Ni$_{2}$PtCo$_{3}$, (001)-oriented slab, about 10 Å thick, with Cu for the outermost Co | HISS (remark: doubtful: the run may have ended in a false, metastable or unconverged electronic or spin state) | net spin moment: 1.0 μB/atom
DyTl in Pm-3m | LDA | net spin moment: 2.3 μB/atom
SrMn2SiGe in Cmcm | HSE06 | net spin moment: 1.7 μB/atom
NiRh$_{2}$Cs$_{2}$S$_{4}$ in Fmmm, (110) facet, 7.6 Å film | PBEsol | net spin moment: 0.1 μB/atom
Fe2CoNi in R3m | r2SCAN+rVV10 | net spin moment: 2.0 μB/atom
Sc3Mn2PdGe3 in Amm2 | PBEsol+SOC (remark: not the ground state) | net spin moment: 0.5 μB/atom
Al$_{4}$GaFe$_{7}$ in P$\bar{3}$m1, (10$\bar{1}$0) facet, 10.5 Å film | r2SCAN | net spin moment: 1.4 μB/atom
Cu$_{4}$Mg$_{2}$Ca, (100)-oriented slab, about 13 Å thick (on the ordered crystal's own axes), with Co for the outermost Cu | PBEsol | net spin moment: 0.2 μB/atom
NiPdCo$_{4}$ in P$\bar{6}$m2, (11$\bar{2}$0) facet, 5.1 Å film | WC | net spin moment: 1.4 μB/atom
FeAuBaF$_{6}$ in C2 | r2SCAN (remark: doubtful: two programs disagree under PBEsol) | net spin moment: 0.6 μB/atom
Fe$_{2}$BaSe$_{4}$ in I4/m, (100) facet, 3.8 Å film | PBEsol | net spin moment: 0.8 μB/atom
CrRh in P4/mmm, (110) surface, 11.1 Å film | r2SCAN+SOC | net spin moment: 1.6 μB/atom
Rh$_{2}$FeGe, (100)-oriented slab, about 8 Å thick (on the ordered crystal's own axes), with Ru for the outermost Fe | HSE06 | net spin moment: 0.9 μB/atom
Co$_{5}$W in P$\bar{6}$2m, (10$\bar{1}$0) facet, 7.5 Å film | HSE06 (remark: doubtful: the cells may be in different spin or electronic states, so their differences needn't come from the stated change) | net spin moment: 1.4 μB/atom
NiPt$_{5}$ in P$\bar{6}$2m | HISS | net spin moment: 0.6 μB/atom
NiPt$_{3}$Co$_{3}$ in R3m, (11$\bar{2}$0) facet, 5.3 Å film | r2SCAN | net spin moment: 1.1 μB/atom
CoFe$_{6}$ in R$\bar{3}$m, (0001) facet, 11.3 Å film | HSE06 | net spin moment: 2.7 μB/atom
VSi2O6 in C2/c, (001) surface, 10.0 Å film | HSE06 | net spin moment: 0.1 μB/atom
Ba2FeNbO6 in Fm-3m | PBEsol+SOC (remark: not the ground state) | net spin moment: 0.5 μB/atom
Zr$_{2}$Pd$_{3}$CoSi$_{4}$ in C222 | AM05 | net spin moment: 0.1 μB/atom
Mn4AuC2As in P-6m2, (11-20) surface, 4.4 Å film | HSE12s | net spin moment: 1.9 μB/atom
Heusler GaCo$_{2}$Fe | r2SCAN | net spin moment: 1.3 μB/atom [lab value: net moment 1.26 μB/atom]
AlCu$_{4}$Ni$_{2}$ in R3m | r2SCAN | net spin moment: 0.1 μB/atom
SmLiTe$_{2}$ in R$\bar{3}$m | v2-sregTM | net spin moment: 1.3 μB/atom
SnNiMn in F$\bar{4}$3m, (110) facet, 10.2 Å film | HSE06 | net spin moment: 1.4 μB/atom
RuVBaO$_{6}$ in P312 | HSE06 (remark: not the ground state) | net spin moment: 0.3 μB/atom
NiIrO$_{4}$, (010)-oriented slab, about 12 Å thick ({110} on the underlying tetragonal axes), with S for the outermost O | PBEsol | net spin moment: 0.1 μB/atom
Ir$_{5}$Cr in Cmmm, (010) facet, 5.7 Å film | r2SCAN | net spin moment: 0.2 μB/atom
PtNi3 in C2/m, (010) surface, 3.9 Å film | HSE06 (remark: doubtful: the cells may be in different spin or electronic states, so their differences needn't come from the stated change) | net spin moment: 0.8 μB/atom
Ni$_{8}$Nb in I4/mmm, (100) facet, 15.0 Å film | PBEsol | net spin moment: 0.2 μB/atom
CuPt$_{3}$Ni$_{2}$Co$_{4}$ in Cm | PBEsol | net spin moment: 0.9 μB/atom
InPd$_{4}$Gd in F$\bar{4}$3m | AM05+U | net spin moment: 1.2 μB/atom